Simulation summary

orthorhombic CoAlO2(OH)2 (Pmn21)
functional: HSE
calculated E_g: 3.63 eV

NaPO3 (R32)
functional: HSE
calculated E_g: 6.59 eV

cubic TlVCl3 (Pm-3m)
functional: HSE
calculated E_g: 3.62 eV

rhombohedral magnesium thioaluminate (R-3m)
functional: HSE
calculated E_g: 2.98 eV
observed: MgAl2S4 (Pnma): band gap = 4.14 eV (single crystal, 300 K, optical energy gap)

monoclinic AgHgI3 (Cc)
functional: HSE
calculated E_g: 2.17 eV

orthorhombic NiFeO(AsO4) (Imma)
functional: r2SCAN+U
calculated E_g: 1.04 eV

cubic LaRh2In (Fm-3m)
functional: GGA-PBE
calculated E_g: 0.00 eV

orthorhombic ScZrPt (Fddd)
functional: GGA-PBE
calculated E_g: 0.00 eV